Computed values

| Compound | Symmetry | Case | Theory | Remark | Result | expt. |
|---|---|---|---|---|---|---|
| rhombohedral Bi₃InS₆ | R3m | +4.5% biaxial strain in the (0001) plane | rVV10 | - | energy relative to the unstrained cell 29.50 meV/atom; mean in-plane stress, positive in tension 3.889 GPa | - |
| trigonal NbV₂RuN₄ | P3m1 | - | r2SCAN meta-GGA | - | volume 9.5 Å³ per atom | - |
| Ti2WIn | P4/mmm | - | r²SCAN+rVV10 | - | volume 17.2 Å³ per atom | - |
| orthorhombic TaW₃ | Immm | - | r2SCAN meta-GGA | - | lattice constant a 3.194 Å; lattice constant b 4.517 Å; lattice constant c 9.051 Å; density 18.63 g/cm³; mean distance to the nearest neighbour 2.750 Å; shortest distance from Ta to its first shell of neighbours 2.766 Å | - |
| tetragonal TaWGeSi₃ | P4mm | -0.8% biaxial strain in the (100) plane | PET-MAD-S 1.6 (machine-learned potential) | without LO-TO splitting | top optical phonon 370 cm⁻¹ | - |
| SrCaZnTe3 | Cmcm | - | r²SCAN+D3(BJ) | - | hole mass (harmonic mean over directions) 0.404 m_e; highest zone-centre vibration of the computed cell 206.2 cm⁻¹ | - |
| MoNi4 | I4/m | -3% biaxial strain in the (001) plane | r2SCAN meta-GGA | - | calculated band gap 0.00 eV | unstrained MoNi4 (I4/m): band gap 0 eV (metallic, no gap) |
| chalcopyrite AgInSe2 | I-42d | -4.5% uniaxial strain along [110] | r2SCAN meta-GGA | - | energy relative to the unstrained cell 7.192 meV/atom; uniaxial stress, positive in tension -1.776 GPa | - |
| monoclinic KNa₂TlBrCl₃ | Pm | -1.5% biaxial strain in the (001) plane | HSE06 hybrid DFT | - | volume 28.3 Å³ per atom | - |
| monoclinic Zn₃CdSSe₂Te | Cm | - | DFT (PBEsol) | - | energy of formation -0.59 eV per atom | - |
| hexagonal Ni₂SnSb | P-6m2 | - | WC | - | density of states within about 0.4 eV of the Fermi level 0.479 states/eV per atom | - |
| tetragonal ordered Mg₀.₂₅Cd₀.₇₅Te | P-4m2 | - | PBEsol+U | - | calculated smallest direct gap 1.016 eV | - |